Calculated properties

formula & space group & case & lab value & method & remark & result \\
\hline
orthorhombic carbon dioxide & Cmce, no. 64 & - & - & optB86b-vdW & - & average electron effective mass 0.74 m₀ \\
tetragonal SrCoHgGa$_{2}$ & P4/mmm, no. 123 & - & - & PBEsol+SOC & - & average DOS within approximately ±0.2 eV of the Fermi level 0.622 states/eV per atom \\
BaMgF4 & Cmcm & - & BaMgF4 (Cmc21): optical gap 9.5 eV (absorption onset from transmission and excitation spectra) & PBEsol & - & computed E$_{g}$ (direct) 7.059 eV \\
Fe5Co4Ni & P4/mmm & - & - & PBEsol & - & lattice parameter along the a axis 2.820 Å; c 13.81 Å; ρ$_{calc}$ 8.678 g/cc; average nearest-neighbor distance ⟨d$_{NN}$⟩ 2.421 Å \\
rhombohedral Hf$_{2}$LuCo$_{9}$ & R-3m, no. 166 & - & - & PBEsol & - & volume per atom 13 Å³/atom \\
cubic Ba$_{4}$Fe & Pm-3m, no. 221 & - & - & r²SCAN & - & ρ$_{calc}$ 3.606 g/cc; average nearest-neighbor distance ⟨d$_{NN}$⟩ 3.536 Å; lattice parameter along the a axis 6.532 Å; average of the 6 shortest interatomic distances from the Fe site 3.266 Å \\
PbGe3Se2Te2 & Fmm2 & - & - & PBEsol & - & ΔE$_{f}$ -0.2 eV atom⁻¹ \\
tetragonal LiAgSO$_{4}$ & I-4, no. 82 & - & - & PBEsol & - & isotropic shear modulus μ (Hill approximation) 11.61 GPa; modulus of elasticity (Hill average) 32.28 GPa; c$_{11}$ 65.12 GPa; c$_{12}$ 37.10 GPa; c$_{13}$ 44.94 GPa \\
Ca2MnS3 & P-3m1 & - & - & PBEsol & not the ground state & Θ$_{D}$ (elastic) 428.4 K \\
hexagonal BaLi$_{2}$Si & P6$_{3}$/mmc, no. 194 & - & BaLi2Si (Pmmn): volume 25.00 Å³/atom (diffraction) & PBEsol & - & volume per atom 24 Å³/atom \\
Pb4Fe3O8F & P4/mmm & at 3 GPa & - & r²SCAN & - & net magnetic moment μ 0.9 Bohr magnetons per atom \\
TiCrP & P-62m & +2.4% biaxial strain in the (0001) plane & - & r²SCAN & - & relative change in the (0001) interplanar spacing -1.749 % \\